Sr$_4$SeS$_3$ [Pm$\bar{3}$m] / DFT-PBEsol / mean electronic relative permittivity: 5.004 / long-wavelength refractive index (mean over directions): 2.237 / birefringence (extraordinary less ordinary index): 0.000
SrInAs [P3m1] / DFT (LDA) (remark: doubtful) / mean electronic relative permittivity: 15.12
HfZrS$_4$ [Pc] / DFT-PBEsol (remark: doubtful) / mean electronic relative permittivity: 12.78 / long-wavelength refractive index (mean over directions): 3.575
ilmenite-type ZnTiO$_3$ [R$\bar{3}$] / DFT-PBEsol / mean electronic relative permittivity: 5.900 / long-wavelength refractive index (mean over directions): 2.429 / birefringence (extraordinary less ordinary index): -0.240
YAlO3 [R-3c] / DFT-PBE / mean electronic relative permittivity: 4.238 / long-wavelength refractive index (mean over directions): 2.059 / birefringence (extraordinary less ordinary index): -0.047 [observed: YAlO3 (Pnma): refractive index 1.95, size of the birefringence 0.017 (single crystal, at 589 nm); YAlO3 (orthorhombic distorted perovskite (Pbnm), Pnma): electronic permittivity 3.677 (single crystal, along a, 300 K, spectroscopic ellipsometry)]
Al$_3$In$_2$GaN$_6$ [P1] / DFT-PBE / mean electronic relative permittivity: 5.818 / long-wavelength refractive index (mean over directions): 2.412
ilmenite CdSnO$_3$ / DFT-PBEsol (remark: doubtful) / mean electronic relative permittivity: 4.997 / long-wavelength refractive index (mean over directions): 2.235
MgCd2ZnTe4 [I-4] / DFT-PBEsol (remark: doubtful) / mean electronic relative permittivity: 7.905 / long-wavelength refractive index (mean over directions): 2.812
defect chalcopyrite ZnIn$_2$Te$_4$ / DFT-PBE (remark: doubtful) / mean electronic relative permittivity: 10.15 / long-wavelength refractive index (mean over directions): 3.185
perovskite KMgF$_3$ [Pm$\bar{3}$m] / DFT-PBEsol / mean electronic relative permittivity: 2.097 / long-wavelength refractive index (mean over directions): 1.448 / birefringence (extraordinary less ordinary index): 0.000 [observed: electronic permittivity 1.85 (single crystal, infrared reflectivity at room temperature), refractive index 1.404 (powder, at 589 nm, grain immersion)]
YLuV$_2$O$_8$ [I$\bar{4}$] / DFT-PBE / mean electronic relative permittivity: 5.062 / long-wavelength refractive index (mean over directions): 2.250 / birefringence (extraordinary less ordinary index): -0.116
Zn$_2$HfGeO$_6$ [R3] / DFT-PBEsol / mean electronic relative permittivity: 4.681 / long-wavelength refractive index (mean over directions): 2.164 / birefringence (extraordinary less ordinary index): -0.031
K$_3$NaS$_2$O$_8$ [P$\bar{3}$m1] / DFT-PBEsol / mean electronic relative permittivity: 2.371 / long-wavelength refractive index (mean over directions): 1.540 / birefringence (extraordinary less ordinary index): 0.014 [observed: refractive index 1.499 (glaserite, at 589 nm, along c, 298 K), size of the birefringence 0.006 (glaserite)]
Au$_2$WS$_4$ [P$\bar{4}$2m] / PBE+D3(BJ) (remark: doubtful) / mean electronic relative permittivity: 7.227 / long-wavelength refractive index (mean over directions): 2.688
Cs$_2$GeF$_6$ [Fm$\bar{3}$m] / DFT-PBE / mean electronic relative permittivity: 2.018 / long-wavelength refractive index (mean over directions): 1.420 / birefringence (extraordinary less ordinary index): 0.000
HfGe2Si3N8 [Pm] / r²SCAN+D3(BJ) / mean electronic relative permittivity: 4.782 / long-wavelength refractive index (mean over directions): 2.187
Ti$_2$GeSiO$_8$ [C2] / DFT-PBEsol / mean electronic relative permittivity: 2.695 / long-wavelength refractive index (mean over directions): 1.641
Ga3AlP4 [Amm2] / DFT-PBEsol / mean electronic relative permittivity: 10.04 / long-wavelength refractive index (mean over directions): 3.169
HfZrO$_4$ [Pban] / DFT-PBE / mean electronic relative permittivity: 5.258 / long-wavelength refractive index (mean over directions): 2.293
MgZnSe$_2$ [P$\bar{4}$m2] / DFT-PBE / mean electronic relative permittivity: 5.829 / long-wavelength refractive index (mean over directions): 2.414
LiI [Fm$\bar{3}$m] / DFT-PBE / mean electronic relative permittivity: 4.128 / long-wavelength refractive index (mean over directions): 2.032 / birefringence (extraordinary less ordinary index): 0.000 [observed: electronic permittivity 3.8, refractive index 1.96 (at 470 nm, Eu-activated)]
ScBN$_2$ [Pmn2$_1$] / DFT-PBE (remark: doubtful) / mean electronic relative permittivity: 7.817
Na6CdBr8 [Fm-3m] / DFT-PBEsol / mean electronic relative permittivity: 3.059
Zn$_4$SeS$_3$ [P$\bar{4}$3m] / DFT-PBEsol / mean electronic relative permittivity: 6.379 / long-wavelength refractive index (mean over directions): 2.526 / birefringence (extraordinary less ordinary index): 0.000
AlIn$_3$O$_6$ [R3] / DFT-PBE / mean electronic relative permittivity: 4.677 / long-wavelength refractive index (mean over directions): 2.163
Na3LiCl4 [Pm-3m] / BLYP / mean electronic relative permittivity: 2.569 / long-wavelength refractive index (mean over directions): 1.603 / birefringence (extraordinary less ordinary index): 0.000
TiSiN$_2$O [Cm] / DFT-PBE / mean electronic relative permittivity: 5.364
BaSe$_2$ [C2/c] / DFT-r2SCAN (remark: doubtful) / mean electronic relative permittivity: 6.302 / long-wavelength refractive index (mean over directions): 2.510
Be$_4$Te$_3$Se [P$\bar{4}$3m] / DFT-PBEsol / mean electronic relative permittivity: 7.256 / long-wavelength refractive index (mean over directions): 2.694 / birefringence (extraordinary less ordinary index): 0.000
AlTaO$_4$ [Cmmm] / DFT-PBEsol / mean electronic relative permittivity: 4.699 / long-wavelength refractive index (mean over directions): 2.168
HfSnO$_4$ [Pmma] / DFT-r2SCAN / mean electronic relative permittivity: 2.830 / long-wavelength refractive index (mean over directions): 1.682
SnGe$_5$C$_6$ [P31m] / DFT-PBEsol / mean electronic relative permittivity: 8.268 / long-wavelength refractive index (mean over directions): 2.876 / birefringence (extraordinary less ordinary index): 0.057